ordered K$_{0.5}$Rb$_{0.5}$BiF$_{4}$ [P2/m] by WC -> calculated smallest valence-to-conduction band gap at the same k-point 4.514 eV
trigonal selenium [P3$_{2}$21], -2.25% uniaxial strain parallel to [11$\bar{2}$0] by rev-vdW-DF2 (remark: doubtful: it relaxed to a cell whose proportions differ from the given one's by over 8%) -> calculated smallest valence-to-conduction band gap at the same k-point 0.430 eV; vs experiment: unstrained Se (P3221): smallest direct gap 1.95 eV (at an unstated temperature)
alpha-rhombohedral boron, under +1.2% shear between [1$\bar{1}$00] and [0001] by GGA-PBE -> calculated smallest valence-to-conduction band gap at the same k-point 1.829 eV; vs experiment: B (amorphous): smallest direct gap 1.38 eV (film, from spectral dependence of imaginary permittivity, optical constants)
aluminum antimonide by HSEsol -> calculated smallest valence-to-conduction band gap at the same k-point 2.179 eV; vs experiment: smallest direct gap 2.22 eV (zincblende, 298 K, electroreflectance)
RbMgBi [P4/nmm], constrained to the KMgBi lattice by PBE0 -> calculated smallest valence-to-conduction band gap at the same k-point 1.846 eV
silver selenide [Pn$\bar{3}$m] by HSE -> calculated smallest valence-to-conduction band gap at the same k-point 2.668 eV; vs experiment: Ag2Se (P212121): band gap 0.2 eV (polycrystal)
CaSnS$_{2}$ [R$\bar{3}$m] by GW (G0W0 from PBE) -> calculated smallest valence-to-conduction band gap at the same k-point 1.849 eV
PbHgI$_{4}$ [P3m1] by PBEsol+D3 -> calculated smallest valence-to-conduction band gap at the same k-point 1.771 eV